First-principles data

| Crystal | Space group | expt. | Functional | Result |
|---|---|---|---|---|
| ScHfSb | P4/nmm, #129 | - | r2SCAN | magnetization M 0.00 μB/atom |
| ReSi2O3(PO4)3 | P-1, #2 | - | DD-r²SCANH with spin-orbit coupling | calculated energy gap 5.74 eV |
| Hg2In4SeS7 | R3m, #160 | - | HSE06 | calculated lowest direct bandgap 1.30 eV |
| Heusler LuAu2In | - | - | phonons alone in r²SCAN, at 300 K | electronic mean free path ℓ at T = 300 K calculated with r²SCAN 6.8 nm |
| Mg(ClO2)2 | P-1, #2 | - | derived from perturbation theory for the dielectric response (r²SCAN) | in-plane optical anisotropy Δn 0.244 |
| Rb2Li2GeO4 | P-1, #2 | - | HSE06 | ΔE_f -1.86 eV atom⁻¹ |
| BaSb2O4 | C2/m | - | r2SCAN | Fröhlich α_e 5.06; E_b of the large electron polaron 243.8 meV; clamped-ion dielectric constant ε_∞ for polaron modeling 3.56; static dielectric constant ε_0 in the Fröhlich polaron model 32.3; mode-averaged longitudinal polar-optical phonon energy 44 meV |
| Cs4W3Mo3O20 | C2, #5 | - | r²SCAN, of the electrons alone, at long wavelengths | refractive index 1.710; optical birefringence 0.076 |
| CrB-type MoB | - | density 8.5 g/cm³ (β, orthorhombic) | r2SCAN | volumetric mass density 8.60 g cm⁻³; signed distance to the hull of all other phases (positive above) 11 meV atom⁻¹; atomisation energy per atom 6.41 eV atom⁻¹; DOS at the Fermi level 0.44 per eV per atom |
| scheelite-type LuVO4 | - | - | r²SCAN+rVV10 | ΔE_f -3.29 eV atom⁻¹ |
| LaC2 | Pa-3, #205 | - | r2SCAN | magnetization M 0.00 μB/atom |
| BaRhIn2 | Cmcm, #63 | - | r2SCAN | mean absorption cross section per unit volume of a small sphere in water at wavelengths from 700 to 1350 nm 6.7 μm² per μm³; mean absorption cross section per unit volume of a small sphere in water at wavelengths from 400 to 700 nm 22.1 μm² per μm³ |
| perovskite FeTiO3 | Pnma, #62 | FeTiO3 (R-3): volume 10.53 Å³/atom (diffraction) | r²SCAN+U | cell volume per atom 10.2 Å^3/atom |
| Cs2Br3Cl3 | Pmc2_1, #26 | - | an optimally tuned hybrid (PBE-based) | optimally tuned α_SR 43.2 %; spread Ω of the Wannier function used in the optimal tuning 7.67 Å² |
| Pd2AgH3 | Immm, #71 | - | r2SCAN | ΔE_f -0.01 eV atom⁻¹ |
| Pt2InSb | P-6m2, #187 | - | r2SCAN | bulk resistivity at room temperature 9.9 μΩ cm |